Computed values

With r2SCAN, we obtain for Zr3Ba8Sb4O24 in I4/mmm, no. 139 a volume of 15 Å³ per atom.
With r²SCAN+rVV10, we obtain for Cd2TeS in R3m, no. 160 a volume of 30 Å³ per atom.
Calculations on Na3TeF in Pm-3m, no. 221 with HSE06 yield a volume of 21 Å³ per atom.
When GaCuSe2 (I-42d) is measured, the volume is 21.76 Å³/atom (293 K, diffraction). Calculations on CuAu-ordered GaCuSe2 with HSE06 yield a volume of 22 Å³ per atom.
With r2SCAN, we obtain for Ni4Fe in I4/m, no. 87 a volume of 11 Å³ per atom.
With r²SCAN+rVV10, we obtain for CdAg2SiTe4 in I-42m, no. 121 a volume of 31 Å³ per atom.
Calculations on AlGeO3 in C2/m, no. 12 with r2SCAN yield a volume of 11 Å³ per atom.
With r2SCAN, we obtain for Ir2Ba3O9 in R-3m, no. 166 a volume of 14 Å³ per atom.
With r2SCAN, we obtain for Ho2SbO2 in I4/mmm a volume of 19 Å³ per atom.
With r²SCAN+rVV10, we obtain for SnRb2O3 in Cmcm, no. 63 a volume of 19 Å³ per atom.
Calculations on VPtO4 in I41md, no. 109 with r2SCAN yield a volume of 10 Å³ per atom.
Experiment gives CaAlTaO5 (P21/c) a volume of 12.47 Å³/atom (170 K, diffraction). Calculations on CaAlTaO5 in C2/c with r2SCAN yield a volume of 13 Å³ per atom.
Calculations on PbAl2S4 in Cccm with r²SCAN+rVV10 yield a volume of 23 Å³ per atom.
With r2SCAN, we obtain for Cd4HgS5 in R3m, no. 160 a volume of 26 Å³ per atom.
Calculations on LiLuW2O8 in P2/c with r²SCAN+rVV10 yield a volume of 12 Å³ per atom.
As measured, IrTe2 (C2) has a volume of 23.77 Å³/atom (100 K, diffraction). With vdW-DF-cx, we obtain for IrTe2 in P-3m1, no. 164 a volume of 24 Å³ per atom.
In experiments on BaRe2O8·H2O (P-1), the volume is 15.02 Å³/atom (292 K, diffraction). Calculations on BaRe2O8·H2O in P-1, no. 2 with r²SCANh yield a volume of 15 Å³ per atom.
With r2SCAN, we obtain for Pd3Ca2O8 in C2/m, no. 12 a volume of 13 Å³ per atom.
Calculations on corundum-type Lu2S3 with r2SCAN yield a volume of 24 Å³ per atom.
With r²SCAN+U, we obtain for VMg4O5 in R-3m, no. 166 a volume of 9 Å³ per atom.
With HSE06, we obtain for Ho3ScO6 in R-3 a volume of 14 Å³ per atom.
Calculations on Cu2MgGeTe4 in I-42m with HSE06 yield a volume of 29 Å³ per atom.
With rev-vdW-DF2, we obtain for AgLiCl4 in C2/c, no. 15 a volume of 22 Å³ per atom.
Calculations on In4Sb2S9 in P-3c1, no. 165 with r²SCAN+rVV10 yield a volume of 23 Å³ per atom.
With r2SCAN, we obtain for VTiN in P31m, no. 157 a volume of 11 Å³ per atom.
Calculations on GeVO4 in I41md with r²SCAN+U yield a volume of 10 Å³ per atom.
With HSE06, we obtain for BaLi2GeSe4 in I-42m, no. 121 a volume of 26 Å³ per atom.
With r2SCAN, we obtain for Cu2Ni7 in I4/mmm, no. 139 a volume of 11 Å³ per atom.
With r2SCAN, we obtain for Al3InN4 in Cm, no. 8 a volume of 12 Å³ per atom.
In experiments on Al4C3 (R-3m), the volume is 11.42 Å³/atom (diffraction). With r²SCAN+rVV10, we obtain for rhombohedral Al4C3 in R-3m, no. 166 a volume of 11 Å³ per atom.
With LDA, we obtain for Sn2Ir2Sr in P4/nmm, no. 129 a volume of 21 Å³ per atom.
Experiment gives NbFeO4 (C2/m) a volume of 12.11 Å³/atom (diffraction). With r²SCAN+U, we obtain for NbFeO4 in C2/m, no. 12 a volume of 13 Å³ per atom.